{"formula": "Mn3Fe8Si5", "sg": "Pm-3m", "xc": "DFT-r2SCAN", "remark": "metallic, and in good metals electrons carry most of the heat", "electronic thermal conductivity at 300 K from the Wiedemann–Franz law (PBEsol) [W m⁻¹ K⁻¹]": 3.9, "B/G": 1.57, "vl [km/s]": 7.70, "transverse sound velocity [km/s]": 4.52, "average elastic wave velocity vm [km/s]": 5.01, "Debye temperature (ΘD) [K]": 678, "κph,min [W m⁻¹ K⁻¹]": 1.9}
{"formula": "Nd2AlVO6", "sg": "P21/c", "xc": "r2SCAN+U", "conduction-band density-of-states effective mass [m_e]": 5.0, "effective density of states at the conduction band edge at 300 K [cm⁻³]": 2.8e+20, "energy offset of the next same-spin conduction band [eV]": 1.10, "hole effective mass [m_e]": 14, "effective hole mass for density of states calculations [m_e]": 9.3, "effective density of states for holes at T = 300 K [cm⁻³]": 7.1e+20}
{"formula": "tetragonal Cu₂KF₈", "sg": "I422, #97", "xc": "DFT-r2SCAN", "magnetic moment per atom [Bohr magnetons per atom]": 0.09}
{"formula": "monoclinic CeHCl₅", "sg": "C2/c, #15", "xc": "r2SCAN+rVV10 shifted to the HSE06 gap", "E_onset (direct absorption, α = 1/μm) [eV]": 3.03, "calculated E_onset − Eg [eV]": 0.11, "E_onset (direct absorption, α = 10/μm) [eV]": 3.27, "α_dir(589 nm) [per μm]": 0.00, "ideal PCE at 0.5 μm absorber thickness (direct transitions only) [%]": 4.3}
{"formula": "cubic VCrSr₂O₆", "sg": "Fm3̄m, #225", "xc": "r2SCAN+U shifted to the HSE06 gap", "static index of refraction (electronic only)": 2.57, "electronic dielectric constant": 6.60, "optical constant n at 589 nm": 2.98, "E_onset (direct absorption, α = 1/μm) [eV]": 2.61, "calculated E_onset − Eg [eV]": 0.76, "E_onset (direct absorption, α = 10/μm) [eV]": 2.66}
{"formula": "tetragonal Zn₂Ni₅Ge", "sg": "I4/mmm, #139", "xc": "DFT-r2SCAN", "ε′(633 nm)": -9.2, "dielectric loss factor ε″ at 633 nm wavelength": 16}
{"formula": "monoclinic C₄H₁₄Cl₄CuN₂", "sg": "P2₁/c, #14", "xc": "r2SCAN+rVV10", "volume [A^3/atom]": 9.9, "expt.": "volume = 10.38 Å³/atom (295 K, diffraction)"}
{"formula": "Ca2Ir4AlGe3", "sg": "P-4m2", "xc": "DFT-r2SCAN", "Im ε_inter at ħω = 0.5 eV": 67, "Im ε_inter at ħω = 0.75 eV": 47, "Im ε_inter at ħω = 1 eV": 34, "Im ε_inter at ħω = 1.25 eV": 27, "Im ε_inter at ħω = 1.5 eV": 22, "Im ε_inter at ħω = 2 eV": 16}